compound; symmetry; system; functional; result; experiment
InGa2AlSb2As2; Cm; -3% uniaxial strain along [001], other dimensions held; DFT-PBEsol; "strain energy 8.291 meV atom⁻¹; applied uniaxial stress (σ > 0 for tension) -3.344 GPa"; -
rhombohedral Al₆Si₅; R3̄c; -2.4% (0001) biaxial strain, out-of-plane dimension fixed; DFT-HSE06; lowest Γ-point phonon frequency excluding acoustic modes (imaginary reported as negative) 67.86 cm^-1; -
hexagonal Ni₂B; P6̄2m; -; DFT-r2SCAN; V/N 8.7 Å^3/atom; Ni2B (I4/mcm): volume 8.82 Å³/atom (diffraction)
monoclinic Mg₂NaKSi₄O₁₀F₂; C2/m; uniaxially strained by -1.5% along [100]; DFT-r2SCAN; static relative permittivity 6.1; -